First-principles data

| compound | symmetry | system | observed | functional | remark | theoretical electronic band gap [eV] |
|---|---|---|---|---|---|---|
| Ag6ZnSn2 | Immm, no. 71 | - | - | HSE06 | - | 0.00 |
| Zr5VRu4 | P4/mmm, no. 123 | (110) face, 9.1 Å slab | - | HSE06 | - | 0.00 |
| Mg2HfGa5 | I4/mmm, no. 139 | (100) face, 8.0 Å slab | - | HSE06 | - | 0.00 |
| Cd2Mn3O8 | C2/m, no. 12 | (110) face, 5.0 Å slab | - | HSE06 | not the ground state | 2.53 |
| TaNb2Al | P4/mmm, no. 123 | (110) face, 11.9 Å slab | - | r2SCAN | - | 0.00 |
| CdHg2Se2Te | Cmc21, no. 36 | (100) face, 13.2 Å slab | - | HISS | - | 1.68 |
| Ta4Cr3 | P6/mmm, no. 191 | - | - | HISS | - | 0.00 |
| CoV | Pm-3m, no. 221 | (110) face, 8.1 Å slab | - | optB88-vdW | - | 0.00 |
| LaAu2ZnGa | I-4m2, no. 119 | - | - | PBEsol | - | 0.00 |
| IrPTe | Pca21, no. 29 | - | - | GW (G0W0 from r2SCAN) | - | 1.02 |
| CoNi3 | R-3m, no. 166 | (11-20) face, 3.7 Å slab | - | HSE06 | - | 0.00 |
| LaPdZnGe2 | I-4m2 | (100) surface, 8.4 Å film | - | HSE06 | - | 0.00 |
| SrAuBiSe3 | P21/m | - | - | HISS | - | 0.00 |
| Cs2TlAs | Amm2, no. 38 | (010) face, 5.6 Å slab | - | HLE16 | - | 0.76 |
| TaNbSi | Fmmm, no. 69 | (110) face, 4.4 Å slab | - | HSE06 | - | 0.00 |
| Ti2ZnGe3 | - | (110) film, about 8 Å thick (on the ordered crystal's own axes), with Zr for the outermost Ti | - | PBEsol | - | 0.00 |
| Sc5ZrRu6 | Immm | - | - | LDA | - | 0.00 |
| KLiZnTe2 | C2/m | (100) surface, 12.0 Å film | - | HSE06 | - | 2.38 |
| Nb8Pd | Fmmm | - | - | HSE06 | - | 0.00 |
| HgSe | Pmmn, no. 59 | (100) face, 4.3 Å slab | bulk HgSe (F-43m): band gap 0.0 eV (zero-gap material) | HSE06 | - | 2.09 |
| La2Ni3Si2 | C2/m, no. 12 | (001) face, 11.9 Å slab | - | HSE06 | - | 0.00 |
| Y3RhAl3Sn2 | P-62m, no. 189 | - | - | r2SCAN+SOC | - | 0.00 |
| BaGeO3 | P212121, no. 19 | - | - | r2SCANh | - | 5.19 |
| ordered Mg0.5Cd0.5Te | Pmc21, no. 26 | (110) face, 4.0 Å slab | - | HSE06 | - | 3.08 |
| Ag2ZnSiO4 | I-4, no. 82 | - | - | LDA | - | 0.42 |
| RhAg3Zn4 | P4/mmm, no. 123 | (110) face, 6.5 Å slab | - | r2SCAN | - | 0.00 |
| ordered Sn0.5Si0.5 | P21, no. 4 | - | - | SCAN0 | - | 1.38 |
| ScAuZn | P-62m, no. 189 | - | - | r2SCAN | - | 0.00 |
| MgZn2F6 | P-31m | (10-10) surface, 8.8 Å film | - | HSEsol | - | 6.56 |
| Zn4Se5O3 | P-43m, no. 215 | - | - | LDA | - | 0.00 |
| rock-salt SrS | Fm-3m | (110) surface, 6.3 Å film | bulk SrS (Fm-3m): band gap 4.1 eV | HISS | - | 2.58 |
| c-BAs | - | - | band gap 1.81 eV (cubic) | HSE06@PBE | - | 1.83 |